[PBE] orthorhombic BC2N (110) surface (P2221, no. 17), 10.2 Å thick film: valence band maximum below the vacuum level = 5.5 eV
[r2SCAN] w-BN (P63mc, no. 186): mean clamped-ion dielectric constant = 4.460, direction-averaged n(0) = 2.112, birefringence Δn (ne − no) = 0.035; vs experimental value: BN (hexagonal layered (hBN), P63/mmc): size of the birefringence = 0.9 (single crystal, at 250 nm, optically negative, imaging spectroscopic ellipsometry); BN (zincblende, F-43m): electronic permittivity = 4.5, refractive index = 2.117 (visible range)
[revPBE] rhombohedral Li2GeWO6 (11-20) surface (R-3, no. 148), 7.6 Å thick film: valence band maximum below the vacuum level = 7.1 eV
[PBEsol] tetragonal ordered Mg0.25Zn0.75Te (I-42m, no. 121), neutral Zn monovacancy (V_Zn) (site 2 of 2), 32-atom supercell, elemental reference states: E_form = 2.4 eV
[PBE] tetragonal Na2HgO2 (110) surface (I4/mmm, no. 139), 4.9 Å thick film: mean nearest-neighbor separation = 2.126 Å, extent of the slab's atomic coordinates along the surface normal = 2.598 Å, minimum interatomic distance = 1.991 Å
[WC] trigonal RhPt2 (P-3m1, no. 164), neutral Rh monovacancy (V_Rh), biaxial ε∥ = +1.5% in (0001) ({111} in cubic indices), 27 atoms/cell, Rh-rich chemical potentials (remark: doubtful: it includes the strain energy of another functional's geometry): E_form = 1.9 eV
[PBEsol] orthorhombic GaAlAsBi (I212121, no. 24), Si substituting for Ga (Si_Ga), 25% Si doping, +2% biaxial strain in the (001) plane ({001} in the parent tetragonal cell): cell parameter a = 6.132 Å, cell length b = 6.136 Å, lattice parameter c = 11.58 Å, doped-site bond distance d_avg, averaged over the 4 nearest neighbours = 2.575 Å, ΔV/V (per-atom volumes) = -0.658 %
[PBEsol] half-Heusler MgAgSb (110) surface, 6.9 Å thick film: vacuum work function = 4.4 eV
[PBEsol] Ir3Ge7-type Mo3Sb7, Cd substituting for Sb (Cd_Sb) (7-fold site), doped with 3.57% cadmium: cell parameter a = 9.533 Å, doped-site bond distance d_avg, averaged over the 7 nearest neighbours = 3.052 Å, ΔV/V (per-atom volumes) = -0.235 %
[r2SCAN] rocksalt TiN (Fm-3m, no. 225): electronic density of states near the Fermi level (within about 0.2 eV) = 0.407 states/eV per atom, mean Fermi velocity ⟨vF⟩ = 7.312 10⁵ m/s
[HSE06] W2S3Se (Pmn21), sheet, 3 layers: theoretical energy band gap = 1.4 eV
[PBE] tetragonal SrPbTi2O6 (P4/mmm, no. 123): cell parameter a = 3.950 Å, lattice parameter c = 7.908 Å, crystal density = 6.547 g cm⁻³, mean nearest-neighbor separation = 2.134 Å, average distance between Sr and its 12 nearest neighbours = 2.774 Å
[PBE] δ-Al3Ni2 (P-3m1, no. 164), neutral Al monovacancy (V_Al) (6-fold site), supercell of 30 atoms: mean outward displacement of first-shell atoms from the defect site = -0.053 Å, largest atomic shift in the host crystal = 0.058 Å
[r2SCAN] BaCl2, (10-10) film, about 14 Å thick: theoretical energy band gap = 5.2 eV
[r2SCAN] tetragonal Cu4TiP2As2 (P4/mmm, no. 123), neutral Ti monovacancy (V_Ti), 36-atom supercell, elemental reference states (remark: doubtful: it includes the strain energy of another functional's geometry): E_form = 3.6 eV
[PBEsol] rhombohedral Sb, neutral vacancy (V_Sb), biaxial ε∥ = -2% on (0001), 32 atoms/cell: mean outward displacement of first-shell atoms from the defect site = -0.128 Å, largest atomic shift in the host crystal = 0.368 Å
[PBEsol] AuSn, (10-10) film, thickness of about 8 Å, with substitution of the outermost Sn by Cu: vacuum work function = 5.0 eV
[PW91] Na3LiH4 (Pm-3m): average electron effective mass = 0.64 m_0
[LDA] SnGe2SeTe2 (P3m1), (11-20) surface, 6.2 Å film: valence band maximum below the vacuum level = 4.8 eV
[PBEsol] xenotime-type LuPO4, Ti substituting for Lu (Ti_Lu), 1/6 substitution: cell parameter a = 6.766 Å, lattice parameter c = 5.896 Å, doped-site bond distance d_avg, averaged over the 8 nearest neighbours = 2.212 Å, ΔV/V (per-atom volumes) = -1.779 %
[MACE-MPA-0 (machine-learned potential)] TiNiCu (I4mm), (110) surface, 11.1 Å film: surface energy σ = 1.7 J m-2
[LDA] cubic NaTaO3 (Pm-3m): cell parameter a = 3.909 Å, crystal density = 7.003 g cm⁻³, mean nearest-neighbor separation = 2.116 Å, average distance between O and its 2 nearest neighbours = 1.955 Å; vs experimental value: a = 3.929 Å (cubic perovskite); NaTaO3 (Pnma): density = 7.127 g/cm³ (single crystal)
[PBE] hexagonal ZnS (10-10) surface, 6.6 Å thick film (remark: doubtful: it includes the strain energy of another functional's geometry): surface energy σ = 0.4 J m-2
[PBE] MoC, (10-10) film, thickness of about 8 Å, with substitution of the outermost C by P: vacuum work function = 5.2 eV